| formula | space group | system | method | remark | result | lab value |
|---|---|---|---|---|---|---|
| Ca4Cd3ZnHf8O24 | Pm | - | DFT-r2SCAN | - | average volume per atom 12.5 Å^3/atom | - |
| NiPt3 | R-3m | - | DFT-r2SCAN | - | shear elastic modulus 78 GPa; elastic modulus 211 GPa | - |
| Mg8MoCd7GaSn15As32 | P1 | - | r2SCAN+rVV10 | the magnetic order is undecided | magnetic moment 0.02 Bohr magnetons per atom | - |
| Co9ReO4(OH)17 | P3m1 | - | r2SCAN+U+rVV10 | - | formation energy from the elements -1.18 eV per atom | - |
| Cu2CdSi2P4 | I-4 | - | r2SCAN+rVV10 | - | theoretical min. direct gap 1.08 eV | - |
| Sc2Te | C2/m | - | r2SCAN+rVV10 | - | theoretical electronic band gap 0.00 eV | - |
| Hg10Zn6TcO17(OH) | P1 | - | DFT-HSE06 | - | theoretical electronic band gap 0.00 eV | - |
| LiHf2ZrRu2Ir3Al2Si | P3m1 | - | DFT-r2SCAN | - | formation energy from the elements -0.95 eV per atom | - |
| BaCu2GeSe2S2 | Ama2 | - | DFT-r2SCAN | - | average volume per atom 23.8 Å^3/atom | - |
| Ho4Se | Pbcm | - | DFT-r2SCAN | - | theoretical density 8.60 g/cm^3 | - |
| La8(CN2)3N6 | P-31m | - | DFT-HSE06 | - | average volume per atom 18.3 Å^3/atom | - |
| LiScHf4Zr15O39 | P1 | - | DFT-HSE06 | - | theoretical electronic band gap 2.15 eV | - |
| W8OsSi18 | I4/mmm | - | DFT-r2SCAN | - | magnetic moment 0.00 Bohr magnetons per atom | - |
| LiCo6Ge6 | P6/mmm | - | DFT-r2SCAN | - | average volume per atom 12.6 Å^3/atom | volume = 13.12 Å³/atom (diffraction) |
| Mg3Hf4ZrN8 | P-4m2 | - | revTPSS | - | magnetic moment 0.00 Bohr magnetons per atom | - |
| Cs2Ba4NiZn4Si29(1 1 0) slab | I-4 | NSP calculation | DFT-r2SCAN | - | specific surface energy 0.94 J/m2 | - |
| Ca2Mg7NiTe9 | R3m | - | r2SCAN+rVV10 | - | magnetic moment 0.00 Bohr magnetons per atom | - |
| CaIn2S4 | I-4 | - | r2SCAN+rVV10 | - | formation energy from the elements -1.17 eV per atom | - |
| TiV2O4 | Cmmm | - | DFT-r2SCAN | - | theoretical density 4.76 g/cm^3; ΔE vs. competing phases 55 meV/atom; E_coh 6.35 eV per atom | - |
| Rh2Au2Hg2Cd3 | Cmmm | (010) surface | RPBE | relaxed again to a volume 11% larger than its try's | oxygen adsorption energy calculated with the RPBE functional 2.65 eV; RPBE adsorption energy of OOH 4.12 eV; ΔE_O* − ΔE_OOH* from RPBE -1.47 eV | - |
| CaAl4 | I4/mmm | - | DFT-r2SCAN | - | magnetic moment 0.00 Bohr magnetons per atom | - |
| Cs3InO3 | C2/m | - | DFT-r2SCAN | - | magnetic moment 0.00 Bohr magnetons per atom | - |
| Mg3Se2S | I-4m2 | - | DFT-r2SCAN | - | electronic dielectric permittivity εel (r2SCAN meta-GGA) 4.09 | - |
| Na8WO6 | R-3 | - | DFT-r2SCAN | - | formation energy from the elements -1.70 eV per atom | - |
| SrNbCN | Pmmn | - | DFT-r2SCAN | - | theoretical density 5.35 g/cm^3; E_coh 6.02 eV per atom; Fermi-level density of states 0.005 per eV per atom | - |
| CsLa8Au2Ge2As5Te2 | P-3m1 | - | r2SCAN+rVV10 | - | theoretical density 6.53 g/cm^3; ΔE vs. competing phases 86 meV/atom; E_coh 5.01 eV per atom; Fermi-level density of states 0.19 per eV per atom | - |
| NaSr14B5N15 | P4/m | - | DFT-r2SCAN | - | theoretical density 4.13 g/cm^3; ΔE vs. competing phases 44 meV/atom; E_coh 4.73 eV per atom; Fermi-level density of states 0.10 per eV per atom | - |
| MoFe3Al2 | P-3m1 | - | DFT-r2SCAN | - | theoretical density 7.39 g/cm^3; ΔE vs. competing phases 134 meV/atom; E_coh 4.57 eV per atom | - |
| SnGe7 | P63mc | - | the study of doping limits (r2SCAN, against HSE06's band edges) | - | p-type pinning energy relative to the VBM -1.63 eV; EC − EF at the n-type doping limit -0.75 eV | - |
| Li4MgCd2ZnTe4Br4 | Pmc21 | - | DFT-r2SCAN | - | formation energy from the elements -1.19 eV per atom | - |
| As2Se3 | Pna21 | - | DFT-HSE06 | - | theoretical min. direct gap 2.45 eV; theoretical electronic band gap Eg with SOC included 2.20 eV | As2Se3 (amorphous): optical gap = 1.8 eV (300 K, optical absorption); As2Se3 (phase not stated): smallest direct gap = 2.0 eV (single crystal, 300 K, optical absorption) |
| Sr4Zr4O11 | Pm | (010) surface | DFT-r2SCAN | perhaps lowered by a distortion | specific surface energy 1.14 J/m2 | - |